{"formula": "Ba2YNbO6 (barium yttrium niobium oxide)", "sg": "No. 225", "case": "+0.5% equibiaxial strain in (111)", "xc": "DFT-r2SCAN", "E(ε) − E(0) [meV/atom]": 0.620, "mean in-plane stress σ_∥ (positive = tensile) [GPa]": 1.294}
{"formula": "Hf3Si3P8", "sg": "No. 44", "xc": "DFT (LDA)", "atomic volume [Å³/atom]": 19.0}
{"formula": "Sb2Se3", "sg": "No. 62", "case": "uniaxial strain ε = -0.5% along [001]", "xc": "PBE+D3(BJ)", "remark": "doubtful: the k-points may have missed a band edge, or a crossing of bands", "electron effective mass [mₑ]": 0.18, "experiment": "unstrained Sb2Se3 (Pnma): electron mass = 2.2 m_e"}
{"formula": "Ti2RuAl intermetallic", "sg": "No. 123", "xc": "DFT-PBE", "density of states N(E) averaged over approximately E_F ± 0.2 eV [states/eV per atom]": 1.023, "Fermi velocity averaged over the Fermi surface [10⁵ m/s]": 2.145, "direction-averaged ω_p [eV]": 3.539, "Drude ħω_p (ab-plane component) [eV]": 3.793, "c-axis Drude plasma frequency [eV]": 2.967, "direction-averaged ρλ [10⁻¹⁶ Ω m²]": 11.08}
{"formula": "bixbyite Ga2O3", "case": "at 10 GPa", "xc": "DFT-PBE", "atomic volume [Å³/atom]": 9.9, "experiment": "Ga2O3 (C2/m) at ambient pressure: volume = 10.44 Å³/atom (273 K, diffraction)"}
{"formula": "ordered In0.75Ga0.25P0.5As0.5", "sg": "No. 8", "case": "+3% equibiaxial strain in (001)", "xc": "HSE06@PBE", "remark": "doubtful: the gap is so narrow that the bands may be crossed or inverted", "theoretical bandgap [eV]": 0.06}
{"formula": "V2Co3Cu3 intermetallic", "sg": "No. 12", "xc": "DFT-PBE", "density of states N(E) averaged over approximately E_F ± 0.2 eV [states/eV per atom]": 0.670}
{"formula": "ordered W0.5Mo0.5SSe", "sg": "No. 187", "case": "+3% equibiaxial strain in (0001)", "xc": "PBE+D3(BJ)", "(0001) out-of-plane strain [%]": -1.021}
{"formula": "trirutile ZnTa2O6", "xc": "DFT-PBEsol", "electron effective mass [mₑ]": 0.92}
{"formula": "W5MoN6", "sg": "Imm2", "xc": "rSCAN", "density of states N(E) averaged over approximately E_F ± 0.4 eV [states/eV per atom]": 0.388}
{"formula": "PbZnSeTe", "sg": "R3m", "xc": "PET-OMAD-S (machine-learned potential)", "lowest zone-centre optic mode frequency (negative when imaginary) [cm^-1]": 50.76}
{"formula": "ordered In0.25Al0.75P0.5As0.5", "sg": "No. 25", "xc": "PBEsol+D3(BJ)", "theoretical bandgap [eV]": 1.05}
{"formula": "BaSrHf2O6", "sg": "P4/mmm", "xc": "mBJ", "electron effective mass [mₑ]": 0.55}
{"formula": "SiO2", "sg": "No. 56", "xc": "DFT-PBEsol", "theoretical E_g (direct) [eV]": 5.500, "experiment": "SiO2 (P42/mnm): optical gap = 8.75 eV (single crystal, 290 K, optical absorption threshold)"}
{"formula": "ordered In0.5Ga0.25Al0.25P", "sg": "No. 115", "xc": "GW (G₀W₀@PBE)", "theoretical E_g (direct) [eV]": 1.780}
{"formula": "ordered InGa0.5Al0.5O3", "sg": "No. 187", "case": "uniaxial strain ε = +2.4% along [0001]", "xc": "DFT-r2SCAN", "hole conductivity effective mass (directional harmonic mean) [mₑ]": 2.157}
{"formula": "BNbO4", "sg": "Cmmm", "xc": "B3LYP", "theoretical E_g (direct) [eV]": 2.692}
{"formula": "YInN2 (yttrium indium nitride)", "sg": "No. 59", "xc": "DFT-PBEsol", "mass per unit volume [g/cm3]": 7.180, "average nearest-neighbor distance ⟨d_NN⟩ [angstrom]": 2.345}
{"formula": "ordered Rb1.5K0.5CrF6", "sg": "No. 115", "xc": "PBE+U", "largest on-site spin moment [μ_B]": 2.010}
{"formula": "SrCaZrMnO6", "sg": "Pmmm", "xc": "DFT (LDA)", "remark": "doubtful", "density of states N(E) averaged over approximately E_F ± 0.2 eV [states/eV per atom]": 0.088, "spin polarization around the Fermi energy [%]": 99.99}
{"formula": "Nb4Co7Cu intermetallic", "sg": "No. 10", "case": "uniaxially strained by +1.5% along [001], zero transverse strain", "xc": "DFT-PBE", "average nearest-neighbor distance ⟨d_NN⟩ [angstrom]": 2.500, "shortest bond length from Nb to its first coordination sphere [angstrom]": 2.759, "longest Nb bond length in the first coordination shell [angstrom]": 3.011}
{"formula": "InPS4", "sg": "No. 82", "case": "uniaxial strain ε = +2% along [100]", "xc": "DFT-PBE", "remark": "doubtful", "hole conductivity effective mass (directional harmonic mean) [mₑ]": 0.973}
{"formula": "Ruddlesden–Popper Ba3Zr2O7", "case": "+4.5% shear, axes [110] and [001]", "xc": "optB88-vdW", "theoretical E_g (direct) [eV]": 3.240}
{"formula": "LuNi4Sn intermetallic", "sg": "No. 216", "case": "+1.5% biaxial strain parallel to (001), zero out-of-plane strain", "xc": "PW91", "density of states N(E) averaged over approximately E_F ± 0.2 eV [states/eV per atom]": 0.915}
{"formula": "ordered Cd0.5Hg0.5S", "sg": "No. 160", "xc": "DFT-PBEsol", "atomic volume [Å³/atom]": 25.2}
{"formula": "MgZnO2", "sg": "Pmn21", "case": "+1% biaxial strain in the (001) plane", "xc": "DFT-PBEsol", "remark": "without LO-TO splitting", "maximum zone-center phonon frequency (no LO-TO splitting) [cm^-1]": 577}
{"formula": "PdCrO2 (palladium chromium oxide)", "sg": "No. 12", "case": "uniaxial strain ε = -1.5% along [010]", "xc": "DFT (LDA)", "density of states N(E) averaged over approximately E_F ± 0.4 eV [states/eV per atom]": 0.374, "largest on-site spin moment [μ_B]": 1.974, "E(ε) − E(0) [meV/atom]": 1.896, "uniaxial stress σ (positive in tension) [GPa]": -3.890, "experiment": "PdCrO2 (R-3m): ordered moment = 2.2 μB (for Cr, at 2 K, by neutron diffraction, on a single crystal)"}
{"formula": "GeSi3C3Sn", "sg": "No. 8", "case": "uniaxial strain ε = +1% along [100]", "xc": "DFT-PBEsol", "theoretical bandgap [eV]": 0.00}
{"formula": "NaPO3", "sg": "No. 160", "case": "in the unit cell of AgPO3", "xc": "HSE06@PBE", "theoretical E_g (direct) [eV]": 4.983}
{"formula": "ordered Ge0.25Si0.75", "sg": "No. 160", "case": "at 0.5 GPa", "xc": "GFN1-xTB (tight binding)", "theoretical bandgap [eV]": 0.32}
{"formula": "brannerite-type ZnV2O6", "case": "at 6 GPa", "xc": "DFT-PBEsol", "atomic volume [Å³/atom]": 10.3, "experiment": "ZnV2O6 (C2) at ambient pressure: volume = 11.07 Å³/atom (diffraction)"}
{"formula": "CoMg2 intermetallic", "sg": "No. 164", "xc": "DFT-PBEsol", "formation energy [eV/atom]": 0.28}